Calculated properties

When trigonal Cu2SrGeS4 in P3_221 ([11-20] axis strained uniaxially by +4.5%) is calculated with HSE06, the volume is 21.4 Å³/atom. Experimentally, unstrained Cu2SrGeS4 (P32) has a volume of 20.81 Å³/atom (diffraction).